{"formula": "Sn3Ga8Te17", "sg": "#75", "xc": "r2SCAN+rVV10", "volume [Å³ per atom]": 32}
{"formula": "V3B8", "sg": "#69", "xc": "r2SCAN", "volume [Å³ per atom]": 8}
{"formula": "MnCs6O4", "sg": "#186", "xc": "r2SCAN+U", "volume [Å³ per atom]": 26}
{"formula": "InHg3S4", "sg": "#121", "xc": "PBEsol", "volume [Å³ per atom]": 26}
{"formula": "Cu2SeS", "sg": "P4/nmm", "xc": "r2SCAN", "volume [Å³ per atom]": 19}
{"formula": "cubic diamond (carbon)", "case": "spin-restricted", "xc": "r2SCAN", "volume [Å³ per atom]": 6, "lab value": "C (Fd-3m): volume = 5.67 Å³/atom (283 K, diffraction)"}
{"formula": "Pt3HfSc2", "sg": "#63", "xc": "r2SCAN", "volume [Å³ per atom]": 19}
{"formula": "SnTi4PbSr2O12", "sg": "#25", "xc": "r2SCAN", "volume [Å³ per atom]": 13}
{"formula": "chalcopyrite In0.5Al0.5As", "xc": "r2SCANh", "volume [Å³ per atom]": 25}
{"formula": "AgBa8P5", "sg": "#1", "xc": "r2SCAN+rVV10", "volume [Å³ per atom]": 33}
{"formula": "LiRuAlSi", "sg": "F-43m", "xc": "r2SCAN", "volume [Å³ per atom]": 13}
{"formula": "AlZnCu2", "sg": "#156", "xc": "PBEsol", "volume [Å³ per atom]": 13}
{"formula": "rhombohedral silver bismuth diselenide", "sg": "#166", "xc": "r2SCAN+rVV10", "volume [Å³ per atom]": 24, "lab value": "volume = 24.77 Å³/atom (diffraction)"}
{"formula": "Os4SrB4", "sg": "#86", "xc": "r2SCAN", "volume [Å³ per atom]": 13}
{"formula": "Zr4Mg3N7", "sg": "#146", "xc": "r2SCAN", "volume [Å³ per atom]": 11}
{"formula": "AgRbCs2", "sg": "#11", "xc": "r2SCAN", "volume [Å³ per atom]": 73}